Experiment gives Cr2GeC (P63/mmc) a shear modulus of 80 GPa (ultrasound), a Young's modulus of 245 GPa and a Poisson's ratio of 0.29 (ultrasound). Within rVV10, Cr2GeC MAX phase is found to have a rigidity modulus μ of the isotropic aggregate of 82.8 GPa, an E (polycrystalline average) of 215 GPa, a Poisson's ratio (polycrystalline average) of 0.296, an elastic constant C11 of 268 GPa, an elastic constant C12 of 124 GPa and an elastic constant C13 of 121 GPa.
Within RPBE, Co3Al2Si3O12 [Ia-3d] is found to have a spin moment at the Co site of 2.58 μB.
Measurements on W2ZrO8 (P213) find a bulk modulus of 74.5 GPa (alpha, cubic, 300 K, resonant ultrasound). W2ZrO8 [P213] was studied in vdW-DF2, where its incompressibility equals 85 GPa.
Experimentally, AgTlTe2 (I-4m2) has a = 3.92, c = 15.22 Å (298 K). AgTlTe2 [I-4m2] was studied in r2SCAN, where its lattice parameter a equals 3.579 Å and its unit cell dimension c equals 18.704 Å.
In the lab, Co2FeGa (Fm-3m) shows a = 5.737 Å (L2_1). Co2FeGa [Fm-3m] was studied in vdW-DF2, where its lattice parameter a equals 5.857 Å.
When NaF (Fm-3m) is measured, the electronic permittivity is 1.74 (NaCl structure, square of refractive index). Within HSEsol, rock-salt NaF [Fm-3m] is found to have an electronic part of the relative permittivity (εel) of 1.79.
In experiments on TaYBa2O6 (Fm-3m), the band gap is 4.6 eV (powder, diffuse reflectance). Within HSE06, corrected for spin-orbit coupling, double perovskite TaYBa2O6 [Fm-3m] is found to have a theoretical smallest direct band-gap energy Eg,dir of 4.93 eV.
Experimentally, BaSnS2 (P21/c) has a = 6.092, b = 12.162, c = 6.246 Å (monoclinic, P21/c setting, powder XRD, on the paper's own axes). BaSnS2 [P21/c] was studied in PBE, where its lattice parameter a equals 6.173 Å, its lattice parameter b equals 12.496 Å, its unit cell dimension c equals 6.328 Å and its angle between the a and c axes equals 94.80 deg.
Experimentally, Mo2N (I41/amd) has a = 4.21, c = 8.06 Å (tetragonal). Within OFR2, tetragonal Mo2N is found to have a lattice parameter a of 4.239 Å and a unit cell dimension c of 7.915 Å.
In experiments on Cr3C2 (Pnma), a = 5.533, b = 2.829, c = 11.472 Å (diffraction, on the paper's own axes). tongbaite (Cr3C2) was studied in LDA, where its lattice parameter a equals 5.379 Å, its lattice parameter b equals 2.742 Å and its unit cell dimension c equals 11.267 Å.
Measurements on Sn3MgCs2Se8 (P212121) find a band gap of 1.92 eV (orthorhombic). Sn3MgCs2Se8 [P212121] was studied in B3LYP (remark: it relaxed far from the starting structure), where its theoretical energy gap equals 2.7 eV.
Experimentally, LaNbO4 (C2/c) has a refractive index of 2.087 (at 589 nm, least principal value). Within RPBE, fergusonite LaNbO4 [C2/c] (remark: of the electrons alone, at long wavelengths) is found to have a RI of 2.12 and a birefringence Δn of 0.0592.
Experimentally, Ga2Se3 (cubic, F-43m) has a formation enthalpy of -408.8 kJ/mol, or -0.8474 eV/atom (298 K). β-Ga2Se3 was studied in HSE06, where its E_f equals -0.7 eV atom⁻¹.
In the lab, CoZrSb (F-43m) shows a = 6.068 Å (MgAgAs type (half-Heusler)). half-Heusler CoZrSb [F-43m] was studied in LDA, where its lattice parameter a equals 5.974 Å.
As measured, Ca3Ga3TaSi2O14 (P321) has a C33 of 225.1 GPa (impedance and pulse-echo), a C44 of 39.02 GPa (4.2 K, ultrasonic pulse-echo) and a C66 of 44.2 GPa (langasite type, single crystal, 298 K, resonance-antiresonance). Within HSE06, Ca3Ga3TaSi2O14 [P321] is found to have an elastic constant C33 of 226 GPa, an elastic constant C44 of 23.5 GPa and an elastic constant C66 of 41.6 GPa.
Experiment gives RbClO3 (R3m) a volume of 17.51 Å³/atom (diffraction). RbClO3 [R3m] was studied in LDA, where its atomic volume equals 16 Å3/atom.
Measurements on SrClF (P4/nmm) find a bulk modulus of 61 GPa. matlockite-type SrClF [P4/nmm] was studied in revPBE+D3, where its incompressibility equals 49 GPa.
When Na2SO4 (Fddd) is measured, the refractive index is 1.48 (thenardite, at 589 nm, mean index) and the size of the birefringence is 0.015 (thenardite, single crystal, at 589 nm). Within r2SCAN, Na2SO4-V (cell and ions relaxed in r2SCAN+rVV10) (remark: of the electrons alone, at long wavelengths) is found to have a RI of 1.49 and a birefringence Δn of 0.0147.
In the lab, Pb5Ge3O11 (P3) shows a shear modulus of 23.82 GPa (trigonal, single crystal, 298 K, Hill average of single-crystal constants, adiabatic, ultrasonic pulse), a Poisson's ratio of 0.248 (trigonal, single crystal, 298 K, Hill average of single-crystal constants, adiabatic, resonance), a C11 of 68 GPa (298 K, ultrasonic), a C12 of 25.2 GPa (298 K, ultrasonic pulse superposition) and a C13 of 18.9 GPa (298 K, ultrasonic). Pb5Ge3O11 [P3] was studied in HSE06+D3, where its rigidity modulus μ of the isotropic aggregate equals 24.6 GPa, its E (polycrystalline average) equals 61.0 GPa, its Poisson's ratio (polycrystalline average) equals 0.239, its elastic constant C11 equals 70.0 GPa, its elastic constant C12 equals 24.5 GPa and its elastic constant C13 equals 17.0 GPa.
When Er (P63/mmc) is measured, the C33 is 84.7 GPa (hexagonal, single crystal, 298 K) and the C44 is 27.4 GPa (295 K, measured values compiled by Hearmon). Within LAK, hcp Er is found to have an elastic constant C33 of 104 GPa, an elastic constant C44 of 31.6 GPa and an elastic constant C66 of 29.1 GPa.
As measured, Ag5IO6 (R-3c) has a band gap of 1.4 eV (optical). Within r²SCANh, Ag5IO6 [R-3c] is found to have a theoretical smallest direct band-gap energy Eg,dir of 1.04 eV.
Experimentally, PdSe (P42/mbc) has a volume of 19.50 Å³/atom (153 K, diffraction). PdSe [P42/mbc] was studied in BLYP, where its atomic volume equals 22 Å3/atom.
K2Te [Fm-3m] (cell and ions relaxed in r2SCAN+rVV10) was studied in DD-r²SCANH with spin-orbit coupling, where its theoretical smallest direct band-gap energy Eg,dir equals 3.95 eV.
Within optB88-vdW, tetradymite-type Sb2Te2Se is found to have an E_f of -0.2 eV atom⁻¹.